Simulation summary

Formula & Symmetry & Case & Theory & Remark & Result & experiment \\
\hline
CsCl-type potassium fluoride(110) surface & - & t$_{film}$ = 6.7 Å & PET-MAD-S 1.6 (machine-learned potential) & - & surface energy 0.39 J/m^2 & - \\
tetragonal MgLaRhSi$_2$(100) surface & I-4m2, #119 & t$_{film}$ = 10.3 Å & HISS & doubtful: it includes the strain energy of another functional's geometry & surface energy 1.55 J/m^2 & - \\
hexagonal Al$_2$PAs(11-20) surface & P-6m2, #187 & t$_{film}$ = 9.1 Å & DFT-HSE06 & - & calculated band-gap energy 1.67 eV & - \\
cubic ZrCd$_3$(111) surface & Pm-3m, #221 & t$_{film}$ = 15.0 Å & optB86b-vdW & doubtful: it includes the strain energy of another functional's geometry & surface energy 1.27 J/m^2 & - \\
tetragonal LaAg$_2$Si$_2$ & I4/mmm, #139 & - & r2SCAN+D3(BJ)+SOC & - & volume per atom 19.4 Å^3/atom & volume = 19.63 Å³/atom (diffraction) \\
triclinic Ba$_2$ZnSi$_2$SO$_6$ & P1, #1 & intermediate pair configuration & SG4 & - & calculated largest energy gap near the Fermi level 3.418 eV; calculated electronic gap between occupied and empty levels 3.418 eV & - \\
monoclinic Pb$_2$Sn$_2$SeTe$_2$S & Pm, #6 & - & DFT-PBEsol & - & volumetric mass density 7.201 g/cm³; average nearest-neighbor distance 2.959 angstrom; a-axis lattice constant 7.537 angstrom; b 4.346 angstrom; cell length c 14.55 angstrom; cell angle beta (conventional cell) 99.92 degrees & - \\
monoclinic CrGaSe$_3$ & P2$_1$/m, #11 & - & r2SCAN+rVV10 & - & a-axis lattice constant 6.292 angstrom; b 3.727 angstrom; cell length c 10.09 angstrom; volumetric mass density 5.074 g/cm³; average nearest-neighbor distance 2.421 angstrom; cell angle beta (conventional cell) 97.14 degrees & - \\
rhombohedral Ni$_2$CuAl & R-3m, #166 & Si at the Al position (Si$_{Al}$), 25% Si-doped & DFT-PBEsol & - & a-axis lattice constant 2.584 angstrom; cell length c 47.48 angstrom; average of the 12 shortest interatomic distances from the doping site 2.497 angstrom; change in average atomic volume -0.908 % & - \\
rhombohedral MgIn$_2$GeO$_6$ & R3, #146 & - & evGW@r2SCAN & - & calculated largest energy gap near the Fermi level 4.197 eV; calculated electronic gap between occupied and empty levels 4.197 eV & - \\
Ag12InAl3 & P4/mmm & neutral Ag vacancy (site 2 of 5), 32-atom cell & DFT-r2SCAN & doubtful & electronic DOS in a window of about ±0.4 eV centered on the Fermi energy 0.318 states/eV per atom & - \\
triclinic SrMg$_{11}$Pt & P-1, #2 & - & LAK & - & electronic DOS in a window of about ±0.4 eV centered on the Fermi energy 0.455 states/eV per atom & - \\
monoclinic In$_3$Ga$_2$P$_2$Sb$_3$ & C2, #5 & neutral P-on-Sb antisite (P$_{Sb}$) (site 1 of 2), 30-atom supercell, elemental reference states & DFT-PBEsol & - & energy of formation -0.18 eV & - \\
monoclinic Mo$_3$S$_5$Te & Cm, #8 & - & vdW-DF & - & calculated minimum direct band gap 1.543 eV & - \\
monoclinic In$_2$Ga$_3$P$_3$S$_3$ & Pm, #6 & neutral S vacancy (V$_{S}$) (2-fold site), 33-atom supercell, elemental reference states & BEEF-vdW & doubtful: it includes the strain energy of another functional's geometry & energy of formation 0.91 eV & - \\
trigonal RhCoNiAl$_3$(11-20) surface & P3m1, #156 & t$_{film}$ = 6.1 Å & DFT-HSE06 & doubtful & vacuum work function 4.76 eV & - \\
Pd3Au4Cu & C2/m & (010) surface, 8.0 Å film & DFT-HSE06 & - & electronic DOS in a window of about ±0.2 eV centered on the Fermi energy 0.199 states/eV per atom & - \\
rhombohedral Ba$_3$NiO$_4$ & R-3c, #167 & As at the O position (As$_{O}$) (next to 1 Ni), 1/16 substitution & DD-PBE0 & - & calculated largest energy gap near the Fermi level 1.699 eV; calculated electronic gap between occupied and empty levels 1.699 eV; net μ$_{spin}$ per cell 7 Bohr magnetons; highest spin moment of any atom 1.477 Bohr magnetons & - \\
cubic TaMoNiAl(110) surface & F-43m, #216 & t$_{film}$ = 4.3 Å & DFT-PBEsol & - & electronic DOS in a window of about ±0.2 eV centered on the Fermi energy 0.730 states/eV per atom & - \\
monoclinic Mg$_2$HfGa$_5$ & C2/m, #12 & - & DFT-r2SCAN & - & a-axis lattice constant 5.684 angstrom; b 5.679 angstrom; cell length c 9.040 angstrom & - \\
orthorhombic rubidium silver niobium selenide Rb2AgNbSe4 & Fddd & (100) face, 7.5-Å-thick slab & PET-OMat-S (machine-learned potential) & - & surface energy 0.70 J/m^2 & - \\
rhombohedral InGaAs$_2$(11-20) surface & R-3m, #166 & t$_{film}$ = 9.6 Å & DFT-HSE06 & - & calculated band-gap energy 0.00 eV & bulk Ga0.5In0.5As (alloy, F-43m): band gap = 0.81 eV \\
rhombohedral Hf$_3$ZrS$_8$ & R-3m, #166 & nanosheet, layer number N = 1 & HSE06+D3 & - & ionization energy 7.03 eV & - \\
γ-CuTi-type TiAg & - & Sc at the Ti position (Sc$_{Ti}$), 1/16 substitution & DFT-HSE06 & - & electronic DOS in a window of about ±0.4 eV centered on the Fermi energy 0.304 states/eV per atom & - \\